First-principles data

Ho3Ge4Si [P-62c, #190]
functional: r2SCAN
average formation energy E_f for a vacancy set: 1.26 eV

GdNi2Ga [Pmma, #51], (001) facet, slab: large
functional: r2SCAN
OH adsorption energy (r2SCAN): -1.73 eV

La3Pt8Ga3 [C2/m, #12], (001) facet
functional: r2SCAN+rVV10
surface energy γ: 1.42 J/m2

Mg6In2N [P4/mmm, #123]
functional: RPBE
RPBE adsorption energy of OH: -1.49 eV
E_ad of Cl using RPBE: -1.97 eV
difference in adsorption energy (Cl minus OH) calculated with the RPBE functional: -0.487 eV

MgP2 [Pna2_1, #33]
functional: HSE06
computed minimum direct energy gap: 2.32 eV

LaSnO [P4/nmm, #129], (201) facet
functional: PBEsol
WF: 3.09 eV

Pr3SnC [Pm-3m, #221]
functional: r2SCAN
formation enthalpy: -0.56 eV per atom

In3TeSe3 [R-3, #148]
functional: r2SCAN+rVV10
formation enthalpy: -0.50 eV per atom

CsSbCl4 [C2/m, #12]
functional: vdW-DF3-opt2
formation enthalpy: -1.49 eV per atom

Pr3Ni6Si2 [Im-3m]
functional: r2SCAN
volume: 16.2 Å3/atom

Sr2BN2I [P2_1/m, #11]
functional: r2SCAN+U, at the ground state's structure
estimated energy separation from the Ce³⁺ 5d state to the conduction band minimum: 0.63 eV

Zr5TiN6 [P6_3/mcm, #193], (21-30) facet
functional: r2SCAN
WF: 3.04 eV

GdBiTe3 [R3m, #160]
functional: r2SCAN+rVV10
volume: 35.0 Å3/atom

GdFe3Al9 [C2/m, #12], (021) facet
functional: RPBE
E_ad of H using RPBE: -0.58 eV
RPBE adsorption energy of CH3: 0.28 eV
difference in adsorption energy (H minus CH3) calculated with the RPBE functional: -0.86 eV

TbMn4Si2 [P42/mnm]
functional: r2SCAN
G: 66 GPa
modulus of elasticity: 156 GPa

Sc3BiO [Pm-3m]
functional: r2SCANh
remark: the magnetic order is undecided
maximum local magnetic moment: 0.55 Bohr magnetons
volume magnetization μ_0M: 0.47 T
ferromagnetic stabilization energy relative to the lowest competing magnetic order: 18 meV per magnetic atom

Li18AuTa17O36 [P3m1]
functional: r2SCAN
bulk elastic modulus: 162 GPa

Sr2GeO4 [P2_1/c, #14]
functional: HSE06
magnetic moment per atom: 0.00 μB/atom

trigonal Te [P3_121, #152]
functional: r2SCAN+rVV10
G: 16 GPa
modulus of elasticity: 39 GPa
experimental value: shear modulus = 16 GPa (trigonal), Young's modulus = 41.2 GPa (291 K)

TiTa3N6 [P2_1/m, #11]
functional: r2SCAN
density ρ: 10.62 g/cm³
energy above the lowest-energy combination of other phases: 153 meV per atom
cohesive energy: 6.98 eV per atom
DOS at E_F: 0.13 per eV per atom

Zr3N2 [R-3m]
functional: r2SCAN
bulk elastic modulus: 196 GPa

zinc-blende GaSb [F-43m]
functional: r2SCAN+rVV10
G: 35 GPa
modulus of elasticity: 87 GPa
experimental value: shear modulus = 34.2 GPa (isotropic average of measured elastic constants), Young's modulus = 85 GPa (polycrystal, 298 K)

InS [Pnnm, #58]
functional: a learned potential, harmonic, on a structure that the potential relaxed and DFT didn't
lowest Γ-point optical phonon frequency from a machine-learned potential (negative if imaginary): 44 1/cm
ω_max(Γ) (MLIP, no LO-TO splitting): 349 1/cm
lowest phonon frequency at cell-doubling wavevectors from a machine-learning potential (negative if imaginary): 30 1/cm
imaginary soft-mode frequency from an ML potential (most negative value, 0 if none): 0 1/cm
upper limit of the phonon spectrum predicted by an ML potential: 349 1/cm
mean phonon frequency ⟨ω⟩ (MLIP): 185 1/cm
experimental value: highest zone-centre phonon = 317.6 cm⁻¹ (single crystal, 300 K, Raman scattering)

Ba4O3 [Pm-3m, #221]
functional: r2SCAN
volume: 24.7 Å3/atom

Ra2Pb(AsO4)2 [R-3m]
functional: r2SCAN
density ρ: 7.39 g/cm³
energy above the lowest-energy combination of other phases: 20 meV per atom
cohesive energy: 4.73 eV per atom

Ta2Co3Si [P6_3/mmc, #194], (10-10) facet, slab: large
functional: r2SCAN
r²SCAN adsorption energy of O: -1.975 eV

HfRuGe2 [Pbam]
functional: PBEsol
bulk elastic modulus: 180 GPa

SrLuCuS3 [Cmcm]
functional: r2SCAN
remark: no self-trapped carrier was found
stabilisation energy of the self-trapped hole relative to the delocalised hole: 0.00 eV

LaGaTe2 [P2_1/m, #11]
functional: r2SCAN
volume: 29.9 Å3/atom

ZnGa(HPO4)(PO4)·2H2O [P21], no spin
functional: r2SCAN+rVV10
formation enthalpy: -1.81 eV per atom

Er2Mo2C3 [C2/m, #12]
functional: r2SCAN
G: 112 GPa
modulus of elasticity: 276 GPa

Heusler Ni2MnGe [Fm-3m, #225]
functional: r2SCAN
elongation of the Wulff shape: 1
Wulff shape flatness: 1
mean surface energy of the equilibrium morphology: 1.392 J/m2
nanoparticle formation energy (size 5 nm): -0.150 eV per atom